| Crystal | Symmetry | System | Theory | Remark | Result | experiment |
|---|---|---|---|---|---|---|
| SrPbZr2O6 | Pmm2 | - | GGA-PBE | doubtful | hole conductivity effective mass (directional harmonic mean) 1.924 m₀ | - |
| SnPtSe4 | - | sheet, +1.2% uniaxial strain in its plane, at right angles to a shortest lattice vector | PET-OMAD-S+D3(BJ) (machine-learned potential) | - | E_strain 1.045 meV per atom; 2D uniaxial stress σ (positive in tension) 0.708 N/m | - |
| CaF2 | Fm-3m | +1% biaxial strain in the (001) plane | GGA-PBE | without LO-TO splitting | ω_max(Γ) 309 cm⁻¹ | unstrained CaF2 (fluorite, Fm-3m): highest zone-centre phonon = 320 cm⁻¹ (Raman spectroscopy) |
| MgZn5S4Te2 | P3m1 | +1.5% biaxial strain parallel to (0001) | GGA-PBEsol | doubtful: the gap is so narrow that the bands may be inverted | electron effective mass 0.13 m₀ | - |
| In3P2As | Imm2 | uniaxial strain ε = +4.5% along [100] | HSE | - | calculated band gap E_g 0.55 eV | - |
| AuNiSeTe | R3m | pressure: 12 GPa | AM05 | - | calculated band gap E_g 0.00 eV | - |
| Ti2V3MoN6 | P3m1 | - | GFN1-xTB (tight binding) | doubtful: it relaxed to a cell whose proportions differ from the given one's by over 8% | volume 8.3 Å^3/atom | - |
| TiTa2NbCo8 | R3m | - | DFT-LDA | - | density of electronic states g(E) within roughly 0.4 eV on either side of the Fermi level 1.422 states/eV per atom; highest spin moment of any atom 0.008 μ_B | - |